Computed values

Q: What does PET-OMAD-S (machine-learned potential) give for Ba2SeTe (R-3m)?
A: The mean lattice thermal conductivity at 300 K is 4.037 W/(m K), the lattice thermal conductivity across the c axis at 300 K is 3.758 W/(m K), the lattice thermal conductivity along the c axis at 300 K is 4.595 W/(m K) and the mean lattice thermal conductivity at 300 K with a single isotope of each element is 4.092 W/(m K).

Q: What does PET-OMat-S (machine-learned potential) give for ordered Zn0.5Cd0.5Te (P-4m2) (superlattice with 2/2 periodicity)?
A: The mean lattice thermal conductivity at 300 K is 4.530 W/(m K), the lattice thermal conductivity across the c axis at 300 K is 4.926 W/(m K), the lattice thermal conductivity along the c axis at 300 K is 3.740 W/(m K) and the mean lattice thermal conductivity at 300 K with a single isotope of each element is 4.622 W/(m K).
When Zn0.5Cd0.5Te (alloy, F-43m) is measured, the thermal conductivity is 2.473 W/(m K) (295 K, photopyroelectric diffusivity and effusivity).

Q: What does PET-OMat-S (machine-learned potential) give for Al2InN3 (I-4m2) (pressurized to 10 GPa)?
A: The mean lattice thermal conductivity at 300 K is 104.3 W/(m K), the lattice thermal conductivity across the c axis at 300 K is 128.4 W/(m K) and the mean lattice thermal conductivity at 300 K with a single isotope of each element is 105.1 W/(m K).

Task: estimate the r²SCAN result for WAlScO6 (P312) (remark: doubtful: two programs disagree under PBEsol).
Answer: mean lattice thermal conductivity at 300 K 6.953 W/(m K), lattice thermal conductivity across the c axis at 300 K 7.013 W/(m K) and mean lattice thermal conductivity at 300 K with a single isotope of each element 6.973 W/(m K)

Task: estimate the PET-OMat-S+D3(BJ) (machine-learned potential) result for Al5GaSb6 (P3m1).
Answer: mean lattice thermal conductivity at 300 K 27.48 W/(m K), lattice thermal conductivity across the c axis at 300 K 28.90 W/(m K), lattice thermal conductivity along the c axis at 300 K 24.65 W/(m K) and mean lattice thermal conductivity at 300 K with a single isotope of each element 27.96 W/(m K)

Task: estimate the PET-OMat-S+D3(BJ) (machine-learned potential) result for ordered Mg0.75Zn0.25O (Pmmm).
Answer: mean lattice thermal conductivity at 300 K 19.30 W/(m K) and mean lattice thermal conductivity at 300 K with a single isotope of each element 20.00 W/(m K)

Task: estimate the r²SCAN result for Cd2MgC3N6 (C2/m).
Answer: mean lattice thermal conductivity at 300 K 6.388 W/(m K) and mean lattice thermal conductivity at 300 K with a single isotope of each element 6.435 W/(m K)

Task: estimate the PBEsol result for wurtzite aluminum arsenide (P63mc).
Answer: mean lattice thermal conductivity at 300 K 61.40 W/(m K), lattice thermal conductivity across the c axis at 300 K 60.77 W/(m K), lattice thermal conductivity along the c axis at 300 K 62.65 W/(m K) and mean lattice thermal conductivity at 300 K with a single isotope of each element 61.40 W/(m K)
Experiment gives AlAs (F-43m) a thermal conductivity of 98 W/(m K) (300 K). Experiment gives AlAs (zincblende, F-43m) a thermal conductivity of 0.8 W/(cm K), or 80 W/(m K) and a thermal conductivity of 0.91 W/(cm K) (300 K).

Q: What does PET-MAD-S 1.6 (machine-learned potential) give for ZnMg2O3 (I4/mmm) (pressurized to 8 GPa)?
A: The mean lattice thermal conductivity at 300 K is 27.50 W/(m K), the lattice thermal conductivity across the c axis at 300 K is 30.28 W/(m K) and the mean lattice thermal conductivity at 300 K with a single isotope of each element is 29.00 W/(m K).

Task: estimate the r²SCAN result for ordered Ga0.5Al0.5N (P4/mmm) (under uniaxial strain of -3% in the [100] direction).
Answer: mean lattice thermal conductivity at 300 K 30.34 W/(m K), lattice thermal conductivity across the c axis at 300 K 33.22 W/(m K), lattice thermal conductivity along the c axis at 300 K 24.60 W/(m K) and mean lattice thermal conductivity at 300 K with a single isotope of each element 30.63 W/(m K)

Task: estimate the PET-MAD-S 1.6+D3(BJ) (machine-learned potential) result for 1T-hafnium diselenide.
Answer: mean lattice thermal conductivity at 300 K 5.614 W/(m K), lattice thermal conductivity across the c axis at 300 K 7.759 W/(m K), lattice thermal conductivity along the c axis at 300 K 1.325 W/(m K) and mean lattice thermal conductivity at 300 K with a single isotope of each element 5.667 W/(m K)

Task: estimate the r²SCAN result for ZnMg5O6 (P-6m2).
Answer: mean lattice thermal conductivity at 300 K 32.38 W/(m K), lattice thermal conductivity across the c axis at 300 K 31.25 W/(m K), lattice thermal conductivity along the c axis at 300 K 34.66 W/(m K) and mean lattice thermal conductivity at 300 K with a single isotope of each element 33.79 W/(m K)

Q: What does PET-OMat-S (machine-learned potential) give for LiKSe (P4/nmm)?
A: The mean lattice thermal conductivity at 300 K is 2.837 W/(m K), the lattice thermal conductivity across the c axis at 300 K is 3.377 W/(m K), the lattice thermal conductivity along the c axis at 300 K is 1.757 W/(m K) and the mean lattice thermal conductivity at 300 K with a single isotope of each element is 2.948 W/(m K).

Task: estimate the PBEsol result for CuLi2As (F-43m) (remark: doubtful: two programs disagree under PBEsol).
Answer: mean lattice thermal conductivity at 300 K 3.013 W/(m K) and mean lattice thermal conductivity at 300 K with a single isotope of each element 3.041 W/(m K)

Q: What does PET-OMat-S (machine-learned potential) give for ordered Mg0.5Zn0.5O (P4/mmm) (superlattice with 3/3 periodicity)?
A: The mean lattice thermal conductivity at 300 K is 7.289 W/(m K), the lattice thermal conductivity across the c axis at 300 K is 7.519 W/(m K), the lattice thermal conductivity along the c axis at 300 K is 6.829 W/(m K) and the mean lattice thermal conductivity at 300 K with a single isotope of each element is 7.385 W/(m K).

Task: estimate the PBEsol result for rutile-type ZrO2 (P42/mnm).
Answer: mean lattice thermal conductivity at 300 K 17.05 W/(m K), lattice thermal conductivity across the c axis at 300 K 15.23 W/(m K), lattice thermal conductivity along the c axis at 300 K 20.71 W/(m K) and mean lattice thermal conductivity at 300 K with a single isotope of each element 17.28 W/(m K)
Experiment gives ZrO2 (phase not stated) a thermal conductivity of 0.0195 W/(cm K) (ceramic, 298 K), a thermal conductivity of 2 W/(m K) (typical value) and a thermal conductivity of 2.1 W/(m K) (ceramic, 298 K).

Q: What does PET-OMat-S+D3(BJ) (machine-learned potential) give for CaTe (P63/mmc) (+1% uniaxial strain along [1-100])?
A: The mean lattice thermal conductivity at 300 K is 5.622 W/(m K), the lattice thermal conductivity across the c axis at 300 K is 5.187 W/(m K), the lattice thermal conductivity along the c axis at 300 K is 6.494 W/(m K) and the mean lattice thermal conductivity at 300 K with a single isotope of each element is 5.806 W/(m K).

Q: What does r²SCAN give for ordered Ga0.4Al0.6N (I4/mmm) (pressurized to 2 GPa)?
A: The mean lattice thermal conductivity at 300 K is 27.11 W/(m K), the lattice thermal conductivity across the c axis at 300 K is 29.38 W/(m K) and the mean lattice thermal conductivity at 300 K with a single isotope of each element is 27.31 W/(m K).

Task: estimate the PET-OMat-S (machine-learned potential) result for Al3NPAs (Imm2) (under uniaxial strain of +1% in the [010] direction).
Answer: mean lattice thermal conductivity at 300 K 20.58 W/(m K) and mean lattice thermal conductivity at 300 K with a single isotope of each element 20.58 W/(m K)

Task: estimate the PET-MAD-S 1.6 (machine-learned potential) result for Si (Ia-3) (remark: metallic, and in good metals electrons carry most of the heat; the lattice part leaves out scattering by electrons, so may be too high).
Answer: mean lattice thermal conductivity at 300 K 37.24 W/(m K) and mean lattice thermal conductivity at 300 K with a single isotope of each element 38.49 W/(m K)
As measured, Si (Ia-3) has a thermal conductivity of 20 W/(m K) (polycrystal, 300 K, measured total).

Q: What does PET-MAD-S 1.6 (machine-learned potential) give for ordered In0.625Al0.375As (R3m)?
A: The mean lattice thermal conductivity at 300 K is 15.43 W/(m K), the lattice thermal conductivity across the c axis at 300 K is 18.15 W/(m K), the lattice thermal conductivity along the c axis at 300 K is 9.994 W/(m K) and the mean lattice thermal conductivity at 300 K with a single isotope of each element is 15.45 W/(m K).

Q: What does PET-OMat-S (machine-learned potential) give for tetragonal LaVO4 (I41/amd)?
A: The mean lattice thermal conductivity at 300 K is 6.328 W/(m K), the lattice thermal conductivity across the c axis at 300 K is 5.231 W/(m K), the lattice thermal conductivity along the c axis at 300 K is 8.521 W/(m K) and the mean lattice thermal conductivity at 300 K with a single isotope of each element is 6.336 W/(m K).

Task: estimate the r²SCAN result for CdAsP (I212121).
Answer: mean lattice thermal conductivity at 300 K 4.334 W/(m K) and mean lattice thermal conductivity at 300 K with a single isotope of each element 4.377 W/(m K)

Task: estimate the PET-MAD-S 1.6 (machine-learned potential) result for Ba2CuO2Cl (R-3m).
Answer: mean lattice thermal conductivity at 300 K 3.548 W/(m K), lattice thermal conductivity across the c axis at 300 K 4.010 W/(m K), lattice thermal conductivity along the c axis at 300 K 2.624 W/(m K) and mean lattice thermal conductivity at 300 K with a single isotope of each element 3.576 W/(m K)